{"compound": "Sr2MgN2", "space_group": "I4/mmm", "method": "r²SCAN", "enthalpy of formation [eV atom⁻¹]": -0.6}
{"compound": "silver copper iron oxide Ag₂CuFeO₄", "space_group": "P2/m, monoclinic", "method": "r2SCAN+U", "calculated band-gap energy [eV]": 0.4}
{"compound": "yttrium hafnium oxide Y₂HfO₅", "space_group": "Cmcm, orthorhombic", "method": "evGW0 from r2SCAN", "smallest direct gap from eigenvalue self-consistent GW0 [eV]": 6.73}
{"compound": "calcium zinc arsenide CaZn₂As₂", "space_group": "P3̄m1, trigonal", "method": "HSE", "atomic volume [Å^3/atom]": 21, "experimental value": "volume = 21.03 Å³/atom (diffraction)"}
{"compound": "Th-Zr-Fe compound ThZr₂Fe₉", "space_group": "R3̄m, rhombohedral", "system": "(101̄1) facet", "method": "r²SCAN", "work function φ [eV]": 3.3}
{"compound": "Tl₂TeS₄", "space_group": "C2/m, monoclinic", "method": "HSE", "calculated band-gap energy [eV]": 1.1}
{"compound": "holmium molybdenum carbide Ho₂MoC₂", "space_group": "P4₂/mnm, tetragonal", "method": "r²SCAN", "bulk modulus K [GPa]": 155}
{"compound": "Y₃Fe₅O₁₂ garnet", "method": "r2SCAN+U", "atomic volume [Å^3/atom]": 12, "experimental value": "volume = 11.85 Å³/atom (diffraction)"}
{"compound": "In₄GeSb₄", "space_group": "I4/m, tetragonal", "method": "r2SCAN+rVV10", "atomic volume [Å^3/atom]": 31}
{"compound": "barium germanide BaGe₃", "space_group": "P6₃/mmc, hexagonal", "method": "r²SCAN", "bulk modulus K [GPa]": 36}
{"compound": "Sr2AuSb", "space_group": "Fm-3m", "method": "r²SCAN", "shear modulus of elasticity [GPa]": 24, "Young's modulus E [GPa]": 60}
{"compound": "Sr5BeNb36O96", "space_group": "Pm", "method": "r²SCAN", "mass density [g/cm³]": 4.92, "energy above the convex hull of competing phases [meV per atom]": 22, "atomisation energy per atom [eV atom⁻¹]": 6.70}
{"compound": "Th(NO3)2(OH)2·2H2O", "space_group": "C2/c", "method": "HSE", "calculated band-gap energy [eV]": 5.7}
{"compound": "CeRhZn2", "space_group": "Cmcm", "system": "(131) surface", "method": "r²SCAN", "surface energy σ [J m⁻²]": 1.3}
{"compound": "Y8TiSi7O28", "space_group": "Cm", "system": "no spin", "method": "r2SCAN0", "mass density [g/cm³]": 4.06}
{"compound": "luzonite-type InGa₃As₄", "method": "HSE06 with spin-orbit coupling", "ΔE_valley (VBM, HSE06) [meV]": 0.000, "offset of the smallest direct gap above the band gap from the HSE06 hybrid functional with spin-orbit interaction [eV]": 0.00}
{"compound": "hafnium titanium nitride Hf₂Ti₃N₅", "space_group": "R3̄m, rhombohedral", "method": "r²SCAN", "magnetization M [μB per atom]": 0.0}
{"compound": "Hf₃Os₃GeSb₂", "space_group": "P6̄2m, hexagonal", "method": "r²SCAN", "mass density [g/cm³]": 14.71, "energy above the convex hull of competing phases [meV per atom]": 191, "atomisation energy per atom [eV atom⁻¹]": 6.20, "electronic DOS g(EF) [per eV per atom]": 0.41}
{"compound": "Ga₁₇As₇O₄₂", "space_group": "P1, triclinic", "system": "non-spin-polarized", "method": "r2SCANh", "mass density [g/cm³]": 5.18}
{"compound": "Rb-In-Bi compound Rb₂In₇Bi", "space_group": "P4mm, tetragonal", "method": "r2SCAN+rVV10", "mass density [g/cm³]": 6.18, "energy above the convex hull of competing phases [meV per atom]": 9, "atomisation energy per atom [eV atom⁻¹]": 2.52, "electronic DOS g(EF) [per eV per atom]": 0.33}
{"compound": "Sc8CoNi2", "space_group": "C2/m", "method": "r2SCAN+rVV10", "calculated band-gap energy [eV]": 0.0}
{"compound": "lanthanum yttrium iridium antimonide La₄YIrSb₂", "space_group": "Pnma, orthorhombic", "method": "r²SCAN", "remark": "the magnetic order is undecided", "max. atomic moment [μB]": 0.03, "Js [T]": 0.01, "magnitude of the spin polarisation P at the Fermi energy [%]": 9}
{"compound": "lanthanum osmium vanadium oxide La₈OsV₇O₃₂", "space_group": "P1, triclinic", "system": "(111) facet", "method": "r²SCAN", "surface energy σ [J m⁻²]": 0.5}
{"compound": "Cd₃O₂S", "space_group": "Cc, monoclinic", "method": "r²SCAN", "enthalpy of formation [eV atom⁻¹]": -1.0}